DFT results

Calculations on a 2D sheet of PtSe₂ with PW91 (remark: without LO-TO splitting) yield a maximum zone-center phonon frequency (no LO-TO splitting) of 223 cm-1.
With GFN1-xTB (tight binding), we obtain for zinc-blende InP (uniaxial [110] strain of -3%, laterally clamped) (remark: without LO-TO splitting) a maximum zone-center phonon frequency (no LO-TO splitting) of 352 cm-1. When unstrained InP (zincblende, F-43m) is measured, the highest zone-centre phonon is 308.2 cm⁻¹ (4.2 K, quoted from earlier work).
With PET-MAD-S 1.6+D3(BJ) (machine-learned potential), we obtain for anduoite (As₂Ru) (remark: without LO-TO splitting) a maximum zone-center phonon frequency (no LO-TO splitting) of 313 cm-1.
With PET-OMat-S (machine-learned potential), we obtain for a 2D sheet of MoS₄W (+3% in-plane uniaxial strain perpendicular to the shortest lattice vector) (remark: without LO-TO splitting) a maximum zone-center phonon frequency (no LO-TO splitting) of 442 cm-1.
With SevenNet-l3i5 (machine-learned potential), we obtain for a 2D sheet of MoS₂ (+1.6% in-plane uniaxial strain perpendicular to the shortest lattice vector) (remark: without LO-TO splitting) a maximum zone-center phonon frequency (no LO-TO splitting) of 465 cm-1.
Calculations on ScZnInO4 (R3m) (-2.4% uniaxial strain along [11-20], other dimensions held) with SevenNet-l3i5+D3(BJ) (machine-learned potential) (remark: without LO-TO splitting) yield a maximum zone-center phonon frequency (no LO-TO splitting) of 632 cm-1.
Calculations on GeS₂Sn (Pmn2₁) (at 2 GPa) with rVV10 (remark: without LO-TO splitting) yield a maximum zone-center phonon frequency (no LO-TO splitting) of 296 cm-1.
With Stillinger-Weber (force field), we obtain for HgS₂Zn (P3m1) (remark: without LO-TO splitting) a maximum zone-center phonon frequency (no LO-TO splitting) of 450 cm-1.
Calculations on Fe₃Pd₂ (I4/mmm) with PET-OMat-S (machine-learned potential) (remark: without LO-TO splitting) yield a maximum zone-center phonon frequency (no LO-TO splitting) of 256 cm-1.
Calculations on rutile O₂Ti with PET-OMat-S (machine-learned potential) (remark: without LO-TO splitting) yield a maximum zone-center phonon frequency (no LO-TO splitting) of 769 cm-1. When O2Ti (P42/mnm) is measured, the highest zone-centre phonon is 826 cm⁻¹ (rutile, B2g, highest Raman-active mode).
With DFT (PBEsol), we obtain for Li2TaNbO6 (R3) (at 4 GPa) (remark: without LO-TO splitting) a maximum zone-center phonon frequency (no LO-TO splitting) of 904 cm-1.
With Tersoff (force field), we obtain for 2H-CSi (uniaxial [0001] strain of -1.5%, laterally clamped) (remark: without LO-TO splitting) a maximum zone-center phonon frequency (no LO-TO splitting) of 1024 cm-1. In the lab, unstrained CSi (3-layer polytype, F-43m) shows a highest zone-centre phonon of 795 cm⁻¹ (Raman).
With DFT (PBEsol), we obtain for Cl₆Cs₂PbSn (P4/mmm) (remark: without LO-TO splitting) a maximum zone-center phonon frequency (no LO-TO splitting) of 242 cm-1.
Calculations on wurtzite AlP with DFT (PBE) (remark: without LO-TO splitting) yield a maximum zone-center phonon frequency (no LO-TO splitting) of 427 cm-1.
Calculations on AuO₄Re (I4₁/a) with DFT (PBE) (remark: without LO-TO splitting) yield a maximum zone-center phonon frequency (no LO-TO splitting) of 913 cm-1.
Calculations on Cu₂Pt (P3̄m1) ((0001) biaxial strain, ε = +0.5%) with EAM (force field) (remark: without LO-TO splitting) yield a maximum zone-center phonon frequency (no LO-TO splitting) of 245 cm-1.